First-principles data

Nb2SnSSe5 (space group P3m1) was studied in HSE06+D3(BJ), where its calculated E_g equals 0.00 eV. Sr3Ga2As4 (space group C2/m) (+1% uniaxial strain along [010]) was studied in DFT-r2SCAN, where its calculated E_g equals 0.00 eV. Within HISS, C5H5BrClN (space group Pca21) (at 1 GPa) is found to have a calculated E_g of 4.55 eV. TaPCl (space group Cm) (-1% biaxial strain in the (001) plane) was studied in DFT (LDA), where its calculated E_g equals 0.00 eV. ZrPd6Ga (space group Amm2) was studied in DFT-HSE06, where its calculated E_g equals 0.00 eV. Within DFT-HSE06, CaNb2S6 (space group C2/m) is found to have a calculated E_g of 1.71 eV. iron(II) sulphate (FeSO4) (space group C2/c) was studied in WC, where its calculated E_g equals 0.35 eV. Ta2CrAg (space group P4/mmm) was studied in DFT-PBEsol, where its calculated E_g equals 0.00 eV. VFeAs2 (space group Pmc21) (spins parallel) was studied in DFT-HSE06, where its calculated E_g equals 0.00 eV. Within DFT-r2SCAN, Cr3AgSe8 (space group C2/m) (spins alternating (010) planes) is found to have a calculated E_g of 0.00 eV. Ga4Sb3N (space group Pm-3m) was studied in BEEF-vdW, where its calculated E_g equals 0.00 eV. Within DFT-PBEsol, NiSi (space group Pmmn) (+2.25% shear strain between [001] and [010]) is found to have a calculated E_g of 0.00 eV. In experiments on unstrained NiSi (Pnma), the band gap is 0 eV (a metal, no gap).